Computed values

Within DFT-PBE, zirconium titanium vanadium nitride (ZrTiV$_{2}$N$_{4}$) [P2/m, #10] (+1.2% (001) biaxial strain) (remark: doubtful) is found to have a theoretical band gap of 0.00 eV. SrPbO3 [Pm-3m] (on the lattice of SrTiO3) was studied in DFT-PBE (remark: doubtful: the gap is so narrow that the bands may be crossed or inverted), where its theoretical band gap equals 0.12 eV. Experimentally, unstrained SrPbO3 (Pnma) has a band gap of 1.76 eV (optical). Within DFT-PBEsol, TeSe$_{5}$ [C2, #5] is found to have a volume of 25.4 Å³ per atom. Within MACE-MPA-0 (machine-learned potential), WNbO4 [Cmmm] (remark: doubtful: it relaxed to a cell whose proportions differ from the given one's by over 8%) is found to have a bulk modulus of 149 GPa. Pb2HfTiO6 [Amm2] was studied in mBJ, where its theoretical smallest direct gap equals 3.292 eV. Within DFT (LDA), Nb$_{2}$VCN$_{2}$ [Immm, #71] (remark: doubtful) is found to have a density of states within about 0.2 eV of the Fermi level of 0.553 states/eV per atom. AlGa$_{5}$P$_{4}$As$_{2}$ [Cm, #8] was studied in DFT-r2SCAN, where its hole mass (harmonic mean over directions) equals 0.220 m_e. Within PBE+D3(BJ), Mo$_{2}$W$_{2}$S$_{3}$Se$_{5}$ [Pm, #6] (-1.2% (001) biaxial strain) is found to have a volume of 18.5 Å³ per atom. zinc nickel iron oxide (ZnNiFe$_{4}$O$_{8}$) [R3m, #160] was studied in LDA+U, where its largest spin moment on one atom equals 4.192 μB. Within PBE+D3(BJ), titanium chloride (TiCl$_{4}$) [P2/c, #13] is found to have a static dielectric constant of 7.1. Within SevenNet-0 (machine-learned potential), Ba$_{2}$H$_{3}$NO$_{6}$ [P-62m, #189] ((0001) plane strained biaxially by +3.6%, remaining dimensions unchanged) is found to have an energy relative to the unstrained cell of 11.04 meV/atom and a mean in-plane stress, positive in tension of 3.215 GPa. tantalum niobium nitride (TaNbN$_{2}$) [Imm2, #44] was studied in DFT-PBEsol, where its lowest optical phonon at the zone centre (negative if imaginary) equals 196.5 cm⁻¹. Within DFT-PBEsol, magnesium vanadium nitride (Mg$_{4}$VN$_{4}$) [P-43m, #215] (AFM stacking of FM (110) layers) is found to have a volume of 12.1 Å³ per atom. Within DFT-PBE, WGe2SiO8 [Immm] (+2.4% biaxial strain in the (001) plane) is found to have a volume of 10.3 Å³ per atom. Within AM05, hafnium zirconium titanium oxide (HfZrTi$_{2}$O$_{8}$) [Pm, #6] is found to have a theoretical band gap of 3.28 eV. Ir5Rh5Ni2B3 [Pmma] was studied in DFT-PBE, where its net magnetic moment equals 0.00 μB per atom.